DFT results

HSE06 hybrid DFT predicts that monoclinic GaZn$_{2}$PN$_{4}$ (No. 4) has a computed electronic band gap of 3.93 eV. r2SCAN meta-GGA predicts that La2CoAlO6 (P21/c) (no spin) has a computed electronic band gap of 0.76 eV. DD-RSH-CAM with spin-orbit coupling gives orthorhombic TaSrOF$_{5}$ (No. 59) a computed electronic band gap of 8.56 eV. As measured, NbO2 (I41/a) has a band gap of 0.88 eV. HSE06 hybrid DFT gives body-centered tetragonal NbO$_{2}$ (No. 88) a computed electronic band gap of 1.50 eV. In the lab, VYO4 (I41/amd) shows an optical gap of 4.0 eV (approximate absorption edge). GW (G0W0 from r2SCAN) predicts that zircon-type VYO$_{4}$ has a computed electronic band gap of 5.20 eV. r2SCAN meta-GGA gives post-perovskite PtCaO$_{3}$ a computed electronic band gap of 1.67 eV. HSE06 hybrid DFT gives cubic BiSr$_{3}$I$_{3}$ (No. 221) a computed electronic band gap of 1.85 eV. r2SCAN meta-GGA gives trigonal Fe$_{10}$Si$_{6}$B (No. 162) a computed electronic band gap of 0.00 eV. HSE06 hybrid DFT gives KCa5Sb3 (P4/nmm) a computed electronic band gap of 0.35 eV. HSE06 hybrid DFT predicts that rhombohedral Sb$_{5}$O$_{6}$Cl$_{3}$ (No. 167) has a computed electronic band gap of 3.52 eV. r2SCAN meta-GGA predicts that triclinic GdBiV$_{5}$O$_{18}$P (No. 1) has a computed electronic band gap of 2.91 eV. HSE06 hybrid DFT gives rhombohedral IrKO$_{2}$ (No. 166) a computed electronic band gap of 3.37 eV. Experiment gives WSeS (P3m1) an optical gap of 1.9 eV (film, 1 layer, 0 K, photoluminescence). HSE06 hybrid DFT predicts that WSeS (C2/m) has a computed electronic band gap of 1.51 eV. GW (G0W0 from r2SCAN) predicts that rhombohedral Pb$_{2}$Na$_{2}$TeSe$_{2}$ (No. 166) (start: r²SCAN) has a computed electronic band gap of 2.12 eV. r2SCAN meta-GGA predicts that Ba4Ge3O10 (C2) has a computed electronic band gap of 4.29 eV. HSE06 hybrid DFT gives monoclinic PbVO$_{4}$H (No. 7) a computed electronic band gap of 3.69 eV. GW (G0W0 from r2SCAN) gives Be2Si2C3 (P42/nmc) a computed electronic band gap of 1.93 eV. HSE06 hybrid DFT gives orthorhombic Al$_{2}$InBO$_{6}$ (No. 62) a computed electronic band gap of 5.34 eV. HSE06 hybrid DFT gives monoclinic AlBe$_{2}$CuS$_{4}$ (No. 7) a computed electronic band gap of 3.95 eV. r2SCAN meta-GGA predicts that triclinic Zr$_{3}$O$_{3}$N$_{2}$ (No. 2) has a computed electronic band gap of 3.16 eV. HSE06 hybrid DFT predicts that trigonal InRbO$_{2}$ (No. 152) has a computed electronic band gap of 3.19 eV. HSE06 hybrid DFT gives tetragonal Cu$_{2}$CaO$_{4}$ (No. 128) a computed electronic band gap of 2.84 eV. r2SCAN+D4 predicts that Li2H4TeO6 (P1) has a computed electronic band gap of 3.95 eV. r2SCAN meta-GGA gives tetragonal InBiO$_{3}$ (No. 87) a computed electronic band gap of 2.80 eV.